Simulation summary

Formula & Symmetry & Case & Functional & Remark & Theoretical energy gap [eV] & experiment \\
\hline
SiGe & Cm & +0.8% uniaxial strain along [010] & HSE06@PBE & - & 1.03 & Si0.5Ge0.5 (alloy, amorphous): optical gap = 1.45 eV (film, hydrogenated a-Si,Ge:H, about 50 at.% Ge, glow discharge, Tauc plot) \\
MgSiO3 ilmenite & - & - & GGA-PBE & - & 6.16 & MgSiO3 (enstatite, Pbca): band gap = 8.8 eV (300 K, normal-incidence specular reflectance) \\
anatase TiO2 & I41/amd, no. 141 & external pressure of 9 GPa & HSE03 & - & 3.28 & TiO2 (anatase, I41/amd) at ambient pressure: band gap = 3.2 eV (bulk value) \\
GaP & R-3m, no. 166 & - & GW (G0W0@PBE) & - & 1.26 & GaP (phase not stated): band gap = 2.34 eV (0 K value listed with Varshni parameters) \\
θ-TaN & P-6m2 & +3% biaxial strain in the (0001) plane, other dimensions held & r²SCAN & - & 0.00 & unstrained TaN (ε, hexagonal, P-62m): band gap = 0 eV (a metal, no gap) \\
PAsO4 & Pnma, no. 62 & -3% isotropic strain within the (100) plane & r2SCAN+D3(BJ) & - & 5.46 & - \\
CdSiMoO6 & P312, no. 149 & +2.4% uniaxial strain parallel to [1-100] & GGA-PBE & - & 1.71 & - \\
MoSn3Se8 & P-3m1, no. 164 & - & HSE & - & 0.00 & - \\
SnSi3Ge4 & P3m1, no. 156 & +1% biaxial strain parallel to (11-20), zero out-of-plane strain & GGA-PBE & - & 0.00 & - \\
tetragonal SrC2 & I4/mmm & - & GW (G0W0@PBE) & - & 3.54 & - \\
Ti2Cd & I4/mmm & at 1.5 GPa & GGA-PBE & - & 0.00 & - \\
Li13Sn5 & P-3m1, no. 164 & external pressure of 3 GPa & r2SCAN+D3(BJ)-ATM & - & 0.00 & - \\
LaScTa2O8 & Cm, no. 8 & +2% uniaxial strain parallel to [100] & BLYP & - & 3.40 & - \\
tetragonal Zn3P2 & - & +3% isotropic strain within the (100) plane & GGA-PBEsol & doubtful: the gap is so narrow that the bands may be crossed or inverted & 0.03 & unstrained Zn3P2 (P42/nmc): band gap = 1.5 eV \\
SnPtS4 & P3m1, no. 156 & - & HSE06@PBE & - & 1.15 & - \\
In3Au5O4 & C2/m, no. 12 & - & PBE+D4 & - & 0.00 & - \\
Ag2Au2SSe & Amm2, no. 38 & - & PW91 & doubtful: it relaxed to a cell whose proportions differ from the given one's by over 8% & 0.00 & - \\
MnWSn & P63/mmc, no. 194 & using the MnFeSn cell parameters & GGA-PBE & - & 0.00 & - \\
orthorhombic MgGeN2 & Pna21, no. 33 & -3% biaxial strain parallel to (001), zero out-of-plane strain & HSE06@PBE & - & 4.78 & MgGeN2 (Pna21): band gap = 4.28 eV (film, optical transmittance) \\
Ti6CN5 & C2/m, no. 12 & +2% isotropic strain within the (100) plane & GGA-PBE & - & 0.00 & - \\
PbZnNCl & P3m1, no. 156 & - & GW (G0W0@PBE) & - & 2.35 & - \\
Ti2C & Fd-3m, no. 227 & +3% biaxial strain parallel to (001), zero out-of-plane strain & GGA-PBEsol & - & 0.00 & - \\
TiPdSi2 & Pmn21, no. 31 & - & r²SCAN & - & 0.00 & - \\
HfNF & F-43m, no. 216 & -3.6% uniaxial strain parallel to [111] & GGA-PBEsol & - & 3.91 & - \\
LiHS & Pmc21, no. 26 & -3% [010] uniaxial strain, lateral dimensions fixed & HSE06@PBE & - & 4.56 & - \\
ScGaO3 & R32 & - & GGA-PBEsol & - & 3.39 & - \\
Be2InN2Cl & P-6m2, no. 187 & - & GW (G0W0@LDA) & - & 2.49 & - \\
GeSi2O6 & C222, no. 21 & +1.6% uniaxial strain parallel to [100] & HSE06@PBE & - & 6.37 & - \\
rock-salt RbCl & Fm-3m & at 6 GPa & GW (G0W0@LDA) & - & 8.31 & RbCl (NaCl type, Fm-3m) at ambient pressure: band gap = 8.2 eV \\
CaLi2ZrS4 & Pc, no. 7 & - & mBJ & doubtful & 0.47 & - \\
Mg2Pd3O8 & P63mc, no. 186 & using the Mg2Ni3O8 cell parameters & GGA-PBEsol & - & 0.88 & - \\
PbGeTi2O6 & I4mm, no. 107 & -3% isotropic strain within the (001) plane & GGA-PBE & - & 1.80 & - \\